Simulation summary

Task: estimate the DFT-PBE result for PbPS3 (space group P21/c).
Answer: formation energy -0.44 eV atom⁻¹

Q: What does DFT-r2SCAN give for LiFe3O6 (space group #146)?
A: The mass per unit volume is 4.77 g/cm³, the formation energy ΔE_cp relative to the most competing phases is 30 meV atom⁻¹ and the atomization energy per atom is 4.86 eV atom⁻¹.

Task: estimate the DFT-r2SCAN result for Mn3FeP4 (space group #9).
Answer: average volume per atom 11.8 A^3/atom

Task: estimate the r2SCAN+U result for NiO (space group #166).
Answer: formation energy -1.22 eV atom⁻¹
As measured, NiO (Fm-3m) has a formation enthalpy of -1.242 eV/atom (298 K, Kubaschewski thermochemical tables).

Q: What does spin-polarised G0W0@r2SCAN (with PBE+U's spin-orbit coupling added) give for MnCr2O4 (space group #227)?
A: The CBM spin splitting (G0W0+SOC, r²SCAN starting point) is 0.00 eV, the QP gap E_g (G0W0/r2SCAN, with spin-orbit interaction) is 3.63 eV and the position of the lowest empty d state relative to the CBM from r²SCAN-based G₀W₀ with spin-orbit coupling is 0.00 eV.

Task: estimate the DFT-r2SCAN result for MoP (space group #62).
Answer: average volume per atom 14.5 A^3/atom
In the lab, MoP (P-6m2) shows a volume of 14.35 Å³/atom (diffraction).

Q: What does r2SCANh give for double perovskite Ba2InTaO6?
A: The average volume per atom is 14.2 A^3/atom.

Q: What does r2SCAN+rVV10 give for Rb3As7 (space group Cm)?
A: The formation energy is -0.40 eV atom⁻¹.